Computed values

[SevenNet-0 (machine-learned potential)] ordered GeHf0.5Zr0.5O3 (P4/mmm): average volume per atom = 13.9 Å3/atom
[DFT-PBE] Cd2ZnSSe2 (Cm): ΔH_f = -0.65 eV/atom
[RPBE] ordered CrSe0.5Te0.5 (Amm2), (100)-plane biaxial strain: -2.25%: magnetization M = 0.00 μB per atom
[DFT (r2SCAN)] CsMnFeF6 (Imma): maximum spin magnetic moment on a single atom = 4.540 Bohr magnetons
[PBE+U] EuHg2Cd2 (P4_2/mnm): maximum spin magnetic moment on a single atom = 6.770 Bohr magnetons
[rev-vdW-DF2] PbGe (F-43m): electronic DOS in a window of about ±0.2 eV centered on the Fermi energy = 0.186 states/eV per atom, Fermi velocity averaged over the Fermi surface = 7.984 10⁵ m/s
[DFT-PBEsol] fct PtFe: wavenumber of the lowest-lying optical phonon at the Brillouin zone centre (negative if imaginary) = 167.2 cm-1
[MACE-MPA-0+D3(BJ) (machine-learned potential)] Yb2SO (P4/mmm), (001)-plane biaxial strain: -2%: average volume per atom = 16.9 Å3/atom
[AM05] LuBa2Cu3O6 (P4/mmm), -2.4% biaxial strain in the (001) plane: calculated electronic band gap = 0.00 eV
[DFT-PBE] Ta6ZrSiC4 (P-6m2), constrained to the Ta6AlSiC4 lattice: average nearest-neighbor distance = 2.290 angstrom, average distance from the Zr site to its 12 nearest neighbors = 3.092 angstrom
[HSE06@PBE] Cd2SnSiN4 (Pc): calculated lowest direct band-gap energy E_dir = 1.620 eV
[DFT-PBE] Sr2TiRuO6 (I4/m): average volume per atom = 12.2 Å3/atom
[DFT-PBEsol] ZrTeSe5 (Amm2): average volume per atom = 32.0 Å3/atom
[DFT (r2SCAN)] KMgNiO6I (P312), (0001)-plane biaxial strain: +2.4%: maximum spin magnetic moment on a single atom = 1.658 Bohr magnetons, energy difference ΔE with respect to the unstrained lattice = 13.06 meV per atom, average in-plane stress (tensile positive) = 5.853 GPa
[HSE06@PBE] In5GaS6, freestanding sheet, constrained to the In5GaSe6 lattice (remark: doubtful): E_vac − E_CBM = 4.65 eV
[AM05] Ni2CuZn3 (P4/mmm), (110)-plane biaxial strain: -1%: electronic DOS in a window of about ±0.2 eV centered on the Fermi energy = 0.354 states/eV per atom
[GFN1-xTB (tight binding)] zinc-blende GaN (F-43m), +1.6% uniaxial strain along [001]: wavenumber of the lowest-lying optical phonon at the Brillouin zone centre (negative if imaginary) = 405.2 cm-1
[DFT-PBE] ZnSnH6 (Imma): mass per unit volume = 2.654 g/cm3, average nearest-neighbor distance = 1.831 angstrom, a-axis lattice constant = 6.560 angstrom, unit-cell parameter b = 7.338 angstrom, c = 9.887 angstrom, average distance from the Sn site to its 6 nearest neighbors = 1.891 angstrom
[revPBE+D3(BJ)] In2SbAs (P-4m2): average volume per atom = 31.4 Å3/atom
[GFN1-xTB (tight binding)] WMoSe4 (Pmmn), -3% uniaxial strain along [001]: calculated electronic band gap = 1.24 eV; vs experimental value: Mo0.5W0.5Se2 (monolayer, P63/mmc): optical gap = 1.57 eV (monolayer, 300 K, photoluminescence)
[DFT (r2SCAN)] ordered NiSe0.5Te0.5, freestanding sheet: electronic DOS in a window of about ±0.2 eV centered on the Fermi energy = 1.280 states/eV per atom
[DFT (r2SCAN)] ordered Sn0.1Si0.4Ge0.5 (Cm), uniaxial strain ∥ [001]: -1%: energy difference ΔE with respect to the unstrained lattice = 1.251 meV per atom, uniaxial stress σ (positive in tension) = -1.644 GPa
[PET-MAD-S 1.6 (machine-learned potential)] GaAl2NAs2 (P3m1): second-order elastic constant C44 = 40.61 GPa, ν (Hill average) = 0.300, empirically estimated Vickers hardness = 6.268 GPa, longitudinal wave velocity of the polycrystalline aggregate = 5.805 km/s, polycrystalline shear wave velocity = 3.102 km/s, elastic Debye temperature θ_D = 390.4 K
[DFT-PBEsol] ordered LiCd0.5Zn0.5F3 (R3), (11-20)-plane biaxial strain: -0.5%: average volume per atom = 11.0 Å3/atom